{"compound": "Cd2Zn8S8TeSe", "space_group": "No. 6", "method": "DFT-PBEsol", "average electron effective mass [m0]": 0.14}
{"compound": "γ-gallium selenide", "system": "ultrathin sheet, 3-layer stack", "method": "HSE06@PBE", "CBM depth below vacuum [eV]": 3.69, "experiment": "GaSe (phase not stated): electron affinity 3.35 eV"}
{"compound": "NaBiAsBr", "space_group": "R3m", "method": "SevenNet-0+D3(BJ) (machine-learned potential)", "average volume per atom [Å³/atom]": 27.9}
{"compound": "HgZnSe2", "space_group": "P63mc", "method": "DFT-PBE", "remark": "doubtful", "modulus of rigidity (Hill average) [GPa]": 17.54, "aggregate Young's modulus Y (VRH) [GPa]": 46.93, "C11 [GPa]": 68.91, "C12 [GPa]": 38.43, "C13 [GPa]": 32.22, "C33 [GPa]": 92.09}
{"compound": "Ti2CN", "space_group": "R-3m", "method": "DFT (LDA)", "density of states within about 0.4 eV of the Fermi energy [states/eV per atom]": 0.308}
{"compound": "fcc calcium", "space_group": "No. 225", "system": "(110) facet, 17.4-Å-thick slab", "method": "SCAN", "work function Φ [eV]": 2.91, "experiment": "Ca (Fm-3m): work function 2.8 eV (average of many determinations)"}
{"compound": "alpha-SnSe", "space_group": "Pnma", "system": "sheet, 3 layers", "method": "DFT-r2SCAN", "ionisation energy [eV]": 4.54, "experiment": "SnSe (orthorhombic (GeS-type, Pnma)): ionisation energy 4.92 eV ((100) face, XPS secondary cut-off)"}
{"compound": "Mo3CrN4", "space_group": "P-6m2", "system": "(11-20) surface, 5.6 Å film", "method": "DFT-r2SCAN", "remark": "doubtful", "work function Φ [eV]": 4.25}
{"compound": "CdHgSTe", "space_group": "No. 156", "system": "(11-20) facet, 4.4-Å-thick slab", "method": "PET-OMAD-S (machine-learned potential)", "surface formation energy [J/m²]": 0.16}
{"compound": "rock-salt BaO", "space_group": "Fm-3m", "method": "PBE+D3(BJ)", "hole conductivity effective mass (directional harmonic mean) [m0]": 1.029}
{"compound": "SnPt2S2Se4", "space_group": "No. 5", "method": "r²SCAN+D3(BJ)", "average volume per atom [Å³/atom]": 22.9}
{"compound": "TaMoN2", "space_group": "No. 187", "system": "neutral missing molybdenum atom (v_Mo), 36-atom supercell", "method": "DFT-PBEsol", "density of states within about 0.4 eV of the Fermi energy [states/eV per atom]": 0.208}